CaAuAs (P63/mmc): theory against experiment

Lattice constant c: calculated: PBEsol 7.859 Å; r2SCAN 7.985 Å | experiment: 7.939 Å (hexagonal, powder XRD)
Lattice constant a: calculated: PBEsol 4.385 Å; r2SCAN 4.412 Å | experiment: 4.378 Å (hexagonal, powder XRD)